Computed values

[MN15-L] perovskite-type Mn4C (remark: doubtful): net spin moment = 0.95 μB/atom
[PET-OMat-S (machine-learned potential)] FeNiAu2 (space group #99) (remark: without LO-TO splitting): maximum zone-center phonon frequency (no LO-TO splitting) = 231 cm^-1
[DFT (r2SCAN)] Nb2Se3 (space group #11), +3.6% biaxial strain in the (100) plane, other dimensions held: computed VBM–CBM gap = 0.00 eV; vs experiment: unstrained Nb2Se3 (P21/m): band gap 0 eV (a metal, no gap)
[DFT (PBEsol)] YTaO4 (space group #36), -1.5% uniaxial strain along [001]: computed minimum direct band gap = 3.794 eV; vs experiment: unstrained YTaO4 (C2/c): band gap 5.0 eV (transmittance)
[DFT (LDA)] RhMgIn3 (space group #221): electronic DOS in a window of about ±0.2 eV centered on the Fermi energy = 0.472 states/eV per atom
[DFT (r2SCAN)] Cu3NbSe3Te (space group #160): mean atomic volume = 23.6 A^3/atom
[DFT (PBEsol)] Ag6AlSn3 (space group Cm): computed VBM–CBM gap = 0.00 eV
[DFT (r2SCAN)] LiNbRuSi (space group #216): orientationally averaged effective hole mass (harmonic average) = 0.589 mₑ, Hill shear modulus = 95.27 GPa, isotropic Young's modulus in the Voigt–Reuss–Hill (VRH) scheme = 244.9 GPa, single-crystal elastic constant C11 = 270.5 GPa, single-crystal elastic constant C12 = 150.3 GPa
[DFT (PBEsol)] SiO2 (space group #9) (remark: doubtful): orientationally averaged effective hole mass (harmonic average) = 2.510 mₑ
[DFT (PBEsol)] Mg2HfPb (space group P4/mmm): electronic DOS in a window of about ±0.2 eV centered on the Fermi energy = 0.454 states/eV per atom, mean magnitude of the group velocity on the Fermi surface = 5.977 10⁵ m/s
[hybrid DFT (HSE06)] Sr2RuCuZn6 (space group #12), +3% biaxial strain in the (001) plane: computed VBM–CBM gap = 0.00 eV
[DFT (PBEsol)] WCu3 (space group #59), on the lattice of TiCu3: nearest-neighbor distance averaged over all atoms = 2.512 angstrom, W-site bond length averaged over the 12 nearest neighbours = 2.610 angstrom